Simulation summary

Q: What does GGA-PBEsol give for orthorhombic TaSbO5 (Cmcm)?
A: The enthalpy of formation is -1.9 eV per atom.

Q: What does GFN1-xTB (tight binding) give for rhombohedral GaAlP2 (R3m) (at a pressure of 1.5 GPa)?
A: The average volume per atom is 21 A^3/atom.

Task: estimate the r²SCAN result for Co4PtSi10 (C2/m).
Answer: average volume per atom 13 A^3/atom

Q: What does GGA-PBE give for monoclinic HfZrMo2O8 (P2/m)?
A: The mean bond length between the Mo site and its 5 nearest neighbours is 2.157 Å.

Q: What does DFT-LDA give for Nb8C5N (Cmmm) (-0.5% biaxial strain in the (010) plane)?
A: The unit-cell parameter a is 6.171 Å, the unit-cell parameter b is 8.802 Å, the c is 6.176 Å, the calculated density is 8.092 g/cm³, the mean nearest-neighbor separation is 2.137 Å and the shortest N nearest-neighbour distance is 2.098 Å.

Task: estimate the GFN1-xTB (tight binding) result for zincblende CuBr.
Answer: electron band mass 0.32 mₑ
Measurements on CuBr (F-43m) find an electron mass of 0.21 m_e (quoted handbook value).

Task: estimate the PET-MAD-S 1.6+D3(BJ) (machine-learned potential) result for rhombohedral Bi3SbSe3Te3 (R3m).
Answer: wavenumber of the lowest-lying optical phonon at the Brillouin zone centre (negative if imaginary) 17.10 cm⁻¹

Task: estimate the PBE+U result for hexagonal Eu2IrAl3 (P63/mmc).
Answer: total magnetic moment per atom 2.4 μB per atom

Task: estimate the GGA-PBE result for monoclinic Y3Sc2In3N8 (Pm).
Answer: shortest Sc nearest-neighbour distance 2.089 Å and d_max from Sc to its first coordination shell 2.200 Å

Task: estimate the WC result for L12 TiPt3 (Pm-3m).
Answer: ⟨v_F⟩ 2.664 10⁵ m/s, G_H 121.6 GPa, Young's modulus (Voigt–Reuss–Hill average) 316.4 GPa, elastic stiffness constant C11 381.3 GPa, elastic stiffness constant C12 206.5 GPa and elastic stiffness constant C44 151.7 GPa

Task: estimate the HSE06@PBE result for tetragonal Rb2TaNbO6 (P4/mmm) (in the K2TaNbO6 lattice).
Answer: calculated band gap 3.5 eV

Task: estimate the DFT-LDA result for trigonal HfRuN2 (P3m1) (in the HfNbN2 lattice).
Answer: ⟨v_F⟩ 2.335 10⁵ m/s